8H-carborundum, (0001) plane strained biaxially by +1.6%
functional: PBE+D3
hole mass (harmonic mean over directions): 0.505 m_e
experiment: unstrained SiC (phase not stated): hole mass = 1 m_e (mean value)

CdGeAs4P2 (space group P-6m2)
functional: DFT (PBEsol)
density: 6.054 g/cm³
mean distance to the nearest neighbour: 2.603 Å
lattice constant a: 3.626 Å
lattice constant c: 13.17 Å
mean distance from the P site to its 3 nearest neighbours: 2.515 Å

ordered NbMo0.5W0.5S4, sheet, under an in-plane biaxial strain of +1%
functional: GFN1-xTB (tight binding)
density of states within about 0.2 eV of the Fermi level: 0.758 states/eV per atom
energy relative to the unstrained cell: 2.021 meV/atom
mean in-plane stress, positive in tension: 0.946 N/m

Sn2CdAu (space group P-3m1, no. 164)
functional: DFT (PBE)
density: 8.695 g/cm³
mean distance to the nearest neighbour: 2.881 Å

ordered Ba0.5Sr0.5ZrO3 (space group Amm2, no. 38), (001) plane strained biaxially by +4.5%
functional: DFT (PBE)
mean electron mass: 0.48 electron masses

NaCl-type copper monoxide, in the NiO lattice
functional: LDA (VWN)
density of states within about 0.2 eV of the Fermi level: 0.730 states/eV per atom
mean Fermi velocity: 4.690 10⁵ m/s

ordered InGa0.5Al0.5O3 (space group R3, no. 146), (0001) plane strained biaxially by +3%, remaining dimensions unchanged
functional: RPBE
computed band gap: 1.35 eV

2H-Si0.5Ge0.5, uniaxial strain ε = -2.4% along [11-20]
functional: DFT (PBEsol)
volume: 20.9 Å³ per atom

AgLiS (space group F-43m, no. 216)
functional: DFT (PBE)
hole mass (harmonic mean over directions): 0.296 m_e

Zn2MgO3 (space group I-4m2, no. 119), (100) plane strained biaxially by +1%, remaining dimensions unchanged
functional: rigid-ion Morse (force field)
energy relative to the unstrained cell: 2.275 meV/atom
mean in-plane stress, positive in tension: 3.021 GPa

Lu2MnS4 (space group Fd-3m), +0.5% uniaxial strain along [110]
functional: PET-OMat-S+D3(BJ) (machine-learned potential)
volume: 22.4 Å³ per atom
experiment: unstrained Lu2MnS4 (Fd-3m): volume = 23.26 Å³/atom (diffraction)

HgF (space group P63mc)
functional: PBEsol+D3(BJ)
density of states within about 0.2 eV of the Fermi level: 0.296 states/eV per atom
mean Fermi velocity: 6.845 10⁵ m/s

InBNP (space group P3m1, no. 156), under an applied pressure of 12 GPa
functional: DFT (r2SCAN)
computed smallest direct gap: 0.231 eV

MoTiN (space group I41md, no. 109), uniaxial strain ε = +1.2% along [100]
functional: SCAN
density of states within about 0.2 eV of the Fermi level: 0.753 states/eV per atom

octalithium plumbate (Li8PbO6) (space group R-3, no. 148), uniaxial strain ε = +0.8% along [0001]
functional: DFT (r2SCAN)
remark: doubtful
hole mass (harmonic mean over directions): 1.576 m_e

Cu3CoW2Ti2 (space group I4mm, no. 107)
functional: DFT (PBEsol)
remark: doubtful: it includes the strain energy of another functional's geometry
energy of formation: 0.06 eV per atom